| crystal | space group | system | theory | remark | result | lab value |
|---|---|---|---|---|---|---|
| rhombohedral As4 Hg1 S1 Sc4 | R3m | - | DFT-PBEsol | without LO-TO splitting | ω_max(Γ) 374 cm^-1 | - |
| rhombohedral I1 Pb2 Sb1 | R-3m | - | DFT (r2SCAN) | - | elastic stiffness c44 22.75 GPa; Poisson's ratio ν_H in the Hill approximation 0.271; longitudinal wave velocity of the polycrystalline aggregate 2.740 km s⁻¹; transverse acoustic velocity v_T in polycrystalline form 1.536 km s⁻¹; elastic Debye temperature θ_D 153.4 K | - |
| tetragonal Ga1 La1 Mg2 Pt1 | I4mm | - | rVV10 | - | electronic DOS in a window of about ±0.2 eV centered on the Fermi energy 0.644 states/eV per atom | - |
| monoclinic Br4 Cs5 H1 | C2/m | - | AM05 | doubtful: it includes the strain energy of another functional's geometry | E_f -1.47 eV/atom | - |
| hexagonal Ba1 C1 F2 Mg1 O3 | P63/m | - | DFT-PBEsol | doubtful | directionally averaged hole effective mass (harmonic mean) 5.230 m0 | - |
| Cs2Li4PSb | Pmm2 | - | PBEsol+D4 | - | lowest zone-centre optic mode frequency (negative when imaginary) 29.26 cm^-1 | - |
| cubic Rh3 Sb1 | Pm-3m | -1.2% biaxial strain in the (001) plane | PBEsol+SOC | without LO-TO splitting | ω_max(Γ) 243 cm^-1 | - |
| orthorhombic Ge1 Ru2 Si1 Y1 | Fmm2 | - | r2SCAN+SOC | - | calculated band gap 0.00 eV | - |
| orthorhombic Au2 Hg1 Te2 | Pmmn | - | DFT-PBEsol | without LO-TO splitting | ω_max(Γ) 148 cm^-1 | - |
| trigonal S1 Se1 W1 | P-3m1 | -2.4% biaxial strain in the (0001) plane | rev-vdW-DF2 | - | strain-induced change in total energy 19.51 meV atom⁻¹; direction-averaged in-plane stress σ_ip (positive for tension) -6.732 GPa | - |
| trigonal K1 Rh1 S2 | P-3m1 | - | DFT-PBEsol | - | average electron effective mass 0.42 m0 | - |
| Cs2BaPtO4 | I-4m2 | - | hybrid DFT (HSE06) | - | lowest zone-centre optic mode frequency (negative when imaginary) -108.1 cm^-1 | - |
| SrSc2HfO6 | P-3m1 | - | DFT (r2SCAN) | - | lowest zone-centre optic mode frequency (negative when imaginary) 62.60 cm^-1 | - |
| InAlO3 | R32 | - | PET-MAD-S 1.6+D3(BJ) (machine-learned potential) | - | compression modulus 212 GPa | - |
| rhombohedral Cr1 Hf2 V3 | R-3m | - | MACE-MPA-0 (machine-learned potential) | doubtful: it relaxed to a cell whose proportions differ from the given one's by over 8% | arithmetic mean of the Voigt and Reuss shear moduli 46.71 GPa; E_VRH 127.5 GPa; elastic stiffness c11 220.5 GPa; elastic stiffness c12 121.9 GPa; elastic stiffness c13 130.4 GPa; elastic stiffness c33 213.1 GPa | - |
| orthorhombic Ni1 O1 Zr3 | Cmcm | - | DFT-PBEsol | without LO-TO splitting | ω_max(Γ) 432 cm^-1 | - |
| monoclinic Cd2 Mg2 S1 Te3 | Cm | - | PET-MAD-S 1.6 (machine-learned potential) | - | atomic volume 31.5 A^3/atom | - |
| orthorhombic Co1 Cu1 Pt2 | Pmmm | - | OFR2 | - | magnetic moment per atom 0.64 Bohr magnetons per atom | - |
| GeS2 | I-42d | at 2 GPa | DFT (r2SCAN) | - | atomic volume 22.3 A^3/atom | GeS2 (I-42d) at ambient pressure: volume 22.88 Å³/atom (diffraction) |
| FeRh3Al2 | P4/mmm | - | DFT-PBEsol | - | lowest zone-centre optic mode frequency (negative when imaginary) 118.7 cm^-1 | - |
| Ca4N2ClI | P-6m2 | -3% uniaxial strain along [11-20] | hybrid DFT (HSE06) | - | calculated band gap 3.23 eV | - |
| CaNi2Ge2 | I4/mmm | - | TM | - | E_f -0.57 eV/atom | - |
| orthorhombic Hg3 K3 Rb3 Se1 Te2 | Imm2 | at 2 GPa | DFT (r2SCAN) | - | lowest zone-centre optic mode frequency (negative when imaginary) 14.65 cm^-1; one-third of the trace of the high-frequency dielectric tensor 6.033; static refractive index n(0) averaged over directions 2.456 | - |
| cubic Sr1 Y1 Zn2 | Fm-3m | - | PET-OMat-S (machine-learned potential) | - | arithmetic mean of the Voigt and Reuss shear moduli 24.98 GPa; E_VRH 62.61 GPa; elastic stiffness c11 71.10 GPa; elastic stiffness c12 27.92 GPa; elastic stiffness c44 27.53 GPa; Poisson's ratio ν_H in the Hill approximation 0.253 | - |
| tetragonal Ag1 Au3 Ca8 | P422 | - | PET-MAD-S 1.6 (machine-learned potential) | - | compression modulus 35 GPa | - |
| Pb3Sn2S4Se | R3m | - | HLE17 | doubtful | directionally averaged hole effective mass (harmonic mean) 0.177 m0 | - |
| orthorhombic C1 Si1 Ti2 | Imm2 | - | DFT-PBEsol | - | atomic volume 12.0 A^3/atom | - |
| monoclinic Ga3 La4 Si5 | Cm | on the lattice of Sc4Ga3Si5 | DFT-PBEsol | - | lowest zone-centre optic mode frequency (negative when imaginary) 16.57 cm^-1 | - |
| 3R-CuAlO2 | - | +3% biaxial strain in the (10-10) plane | hybrid DFT (HSE06) | - | calculated smallest valence-to-conduction band gap at the same k-point 3.978 eV | - |
| Cu2FeI4 | I-42m | - | HSE03 | - | atomic volume 33.1 A^3/atom | - |
| tetragonal Mg1 Sc2 Zn1 | P4mm | - | MACE-MPA-0 (machine-learned potential) | without LO-TO splitting | ω_max(Γ) 208 cm^-1 | - |
| AlIn2GaPSb3 | Pm | - | hybrid DFT (HSE06) | - | atomic volume 29.7 A^3/atom | - |